Simulation summary

Crystal & Symmetry & experiment & Functional & Volume [Å³/atom] \\
\hline
WMoS2Se2 & Cm & - & PBE+D3(BJ) & 18.5 \\
orthorhombic NiGe & - & volume = 13.40 Å³/atom (diffraction) & PBEsol & 13.1 \\